DFT results

orthorhombic GeTe, under biaxial strain of +2% in the (001) plane, other dimensions fixed by r2SCAN+rVV10 -> average nearest-neighbor distance ⟨dNN⟩ 2.813 Å, shortest Te–X distance (X in the first shell) 2.813 Å, d_max from Te to its first coordination shell 3.330 Å
orthorhombic ZnGeN2 in Pna21 by PBE+D3(BJ) -> average volume per atom 11.6 Å3/atom [lab value: volume 11.40 Å³/atom (diffraction)]
MoSi2 in Fm-3m by DFT (PBEsol) -> ΔHf 0.29 eV atom⁻¹ [lab value: MoSi2 (I4/mmm): formation enthalpy -131.4 kJ/mol, or -0.454 eV/atom (298 K)]
Al2Hf5C3 in R-3m, pressurized to 12 GPa by DFT (PBE) -> electronic DOS in a window of about ±0.2 eV centered on the Fermi energy 0.275 states/eV per atom
ZnTiO2Cl2 in Pmm2, on the lattice of CdTiO2Cl2 by PBEsol0 -> calculated minimum direct energy gap 4.238 eV
TiZrSrBaO6 in Pmm2, under biaxial strain of +4.5% in the (001) plane, other dimensions fixed by HSEsol -> calculated band-gap energy 3.73 eV
LiAgSe in P21, +1.5% biaxial strain in the (001) plane, other dimensions held by DFT (PBEsol) -> average nearest-neighbor distance ⟨dNN⟩ 2.649 Å, shortest Li–X distance (X in the first shell) 2.607 Å, d_max from Li to its first coordination shell 3.489 Å
ZrNb5N6 in Cmmm by r2SCAN meta-GGA -> D_calc 8.067 g cm⁻³, average nearest-neighbor distance ⟨dNN⟩ 2.188 Å, unit-cell parameter a 4.419 Å, cell length b 13.40 Å, c-axis lattice parameter 4.450 Å, mean bond length between the Zr site and its 6 nearest neighbours 2.210 Å
ZrHfCo4Si4 in C2/m, under biaxial strain of -2.4% in the (001) plane by r2SCAN meta-GGA -> electronic DOS in a window of about ±0.2 eV centered on the Fermi energy 0.485 states/eV per atom
2H-WSe2, under biaxial strain of +1.6% in the (0001) plane by PBE+D3(BJ) -> average volume per atom 20.4 Å3/atom [lab value: unstrained WSe2 (P63/mmc): volume 20.15 Å³/atom (diffraction)]
TiZrBa2O6 in P4/mmm, uniaxially strained by -3% along [110], zero transverse strain by DFT (PBE) -> calculated band-gap energy 2.23 eV [lab value: unstrained TiZrBa2O6 (alloy, Pm-3m): band gap 3.3 eV (diffuse reflectance)]
NiMg2 in Fm-3m by LAK (remark: doubtful: it includes the strain energy of another functional's geometry) -> relative energy E_rel (reference: P6222 structure) 277.3 meV per atom
w-BN in P63mc, under biaxial strain of +3% in the (0001) plane by DFT (PBE) -> ε(0) 7.2 [lab value: unstrained BN (phase not stated): static permittivity 4.2 (ceramic, at 60 Hz)]
MnCsF3 in Pm-3m, fixed RbMnF3 cell by PBE+U -> magnetic moment per atom 0.00 Bohr magnetons per atom
anti-NiAs-type NbN, +3% uniaxial strain parallel to [0001] by DFT (PBEsol) -> wavenumber of the lowest-lying optical phonon at the Brillouin zone centre (negative if imaginary) 177.0 cm-1
Ag4TeO5 in P-1 by SevenNet-l3i5 (machine-learned potential) -> bulk modulus K 52 GPa
Ga3PSb2 in Imm2 by DFT-LDA -> average volume per atom 24.8 Å3/atom
Zn2CdMgO4 in Pm by HSE06@PBE -> calculated minimum direct energy gap 2.309 eV
WSi2 in Fddd by PET-OMat-S (machine-learned potential) -> average volume per atom 15.7 Å3/atom [lab value: WSi2 (I4/mmm): volume 13.48 Å³/atom (diffraction)]
PtH4 in I41md, -2% biaxial strain in the (001) plane by PET-OMAD-S (machine-learned potential) (remark: without LO-TO splitting) -> highest-frequency Γ mode without LO–TO splitting 2253 cm-1
SnSi6C7 in R3m by GFN1-xTB (tight binding) -> calculated minimum direct energy gap 2.547 eV
Be4SeS3 in P-43m by r2SCAN meta-GGA (remark: without LO-TO splitting) -> highest-frequency Γ mode without LO–TO splitting 662 cm-1
MnCuO2 in P-1, pressurized to 4.5 GPa by HSE03 -> calculated band-gap energy 1.96 eV
NiCoMg in Amm2 by DFT (PBE) -> unit-cell parameter a 7.748 Å, cell length b 4.807 Å, c-axis lattice parameter 8.480 Å
Ni2CoFe in R-3m, under biaxial strain of -1.5% in the (0001) plane, other dimensions fixed by AM05 -> electronic DOS in a window of about ±0.2 eV centered on the Fermi energy 1.054 states/eV per atom, mean magnitude of the group velocity on the Fermi surface 3.077 10⁵ m/s, spin polarization near EF -59.63 %, largest local magnetic moment (spin contribution) 2.253 Bohr magnetons, strain energy 8.357 meV per atom, ⟨σ∥⟩ (tension positive) -8.722 GPa
Al2LuLaO6 in R3, under biaxial strain of -0.5% in the (0001) plane by DFT (PBE) -> strain energy 0.860 meV per atom, ⟨σ∥⟩ (tension positive) -2.245 GPa
PtNiCu2Al4 in Pmmm by DFT (PBE) -> average volume per atom 13.4 Å3/atom
L12 AuAg3 by EAM (force field) (remark: without LO-TO splitting) -> highest-frequency Γ mode without LO–TO splitting 172 cm-1
NbTaSb2 in C2 by PET-OMat-S+D3(BJ) (machine-learned potential) (remark: without LO-TO splitting) -> highest-frequency Γ mode without LO–TO splitting 262 cm-1
GaIn2As3 in P3m1 by SevenNet-0 (machine-learned potential) -> ΔHf -0.25 eV atom⁻¹
FeCo2Ni in P4/mmm by EAM (force field) -> average volume per atom 11.2 Å3/atom
RuSi2 in Fm-3m, fixed NiSi2 cell by PET-OMat-S (machine-learned potential) (remark: without LO-TO splitting) -> highest-frequency Γ mode without LO–TO splitting 369 cm-1